First-principles data

CdZnSnO4 (Pmc21) by PBE+D3(BJ) (remark: doubtful: it relaxed to a cell whose proportions differ from the given one's by over 8%) => atomic volume 12.2 Å^3/atom
orthorhombic lead titanium oxide PbTi3O8 (#65), Sc-for-Pb substitution (Sc_Pb), 1 in every 4 substituted by GGA-PBEsol => a 6.599 angstrom, cell length b 6.623 angstrom, lattice constant c 6.102 angstrom, ⟨d⟩ from the doped site to its 6 NNs 2.090 angstrom, lattice volume change on a per-atom basis -0.890 %
tetragonal potassium magnesium hydride K2MgH4 (#139), (001) biaxial strain, ε_∥ = +3.6% by PBEsol+D3 => theoretical largest energy gap near the Fermi level 3.237 eV, theoretical E_gap (HOMO-LUMO) 3.237 eV
monoclinic strontium tin sulfide SrSnS2(010) surface (#14), thickness t = 17.5 Å by r²SCAN => specific surface energy 0.29 J m⁻²
SnS (Pnma), (110) surface, 9.4 Å film by PET-OMAD-S (machine-learned potential) => specific surface energy 0.50 J m⁻²
hexagonal Hf-Ti compound HfTi3 (#194) by r²SCAN => a 6.025 angstrom, lattice constant c 4.724 angstrom, volumetric mass density 7.203 g/cc, average nearest-neighbour interatomic distance 2.918 angstrom, minimum interatomic distance 2.902 angstrom
RuCoSi2 (P21) by DFT-LDA => density of states within about 0.2 eV of the Fermi energy 0.831 states/eV per atom, highest spin magnetic moment among all atomic sites 0.001 μ_B
tetragonal Co-Sn compound CoSn2(101) surface (#140), thickness t = 10.4 Å by GGA-PBE => specific surface energy 0.73 J m⁻²
rock-salt TiC (Fm-3m) by GGA-PBE => density of states within about 0.2 eV of the Fermi energy 0.147 states/eV per atom
Hf3S4Se2 (C2/m) by PBE+D3(BJ) => atomic volume 22.6 Å^3/atom
trigonal Pb2SSe(11-20) surface (#156), thickness t = 10.4 Å by TPSS => electron affinity (EA) 3.92 eV
cubic Fe(001) surface (#225), thickness t = 5.1 Å by GGA-PBEsol (remark: doubtful) => vacuum work function 5.06 eV; vs measured: Fe (Im-3m): work function = 4.67 eV ((001) face)
tetragonal potassium iron arsenide KFe2As2(101) surface (#139), thickness t = 7.2 Å by DFT-LDA => theoretical energy gap 0.00 eV; vs measured: bulk KFe2As2 (I4/mmm): band gap = 0 eV (a metal, no gap)
SnPb2SeTe2 (P-3m1) by PET-OMAD-S (machine-learned potential) => atomic volume 30.9 Å^3/atom
tetragonal Al5PAs4(100) surface (#82), thickness t = 4.5 Å by HSE06@PBE => theoretical lowest direct bandgap 1.298 eV
monoclinic GeSiO4 (#5) by PBEsol+D3 => E_f -2.13 eV atom⁻¹